First-principles data

compound; symmetry; theory; cell volume per atom [Å3/atom]; observed
tetragonal VAg2RbSe4; No. 121; r2SCAN+rVV10; 26.6; -
PbZnInF7; P1; hybrid DFT (HSE06); 14.3; -
tetragonal Sn2Au2La; No. 129; DFT (r2SCAN); 24.5; -
hexagonal NbKS2; No. 194; DFT (r2SCAN); 20.1; volume 19.65 Å³/atom (diffraction)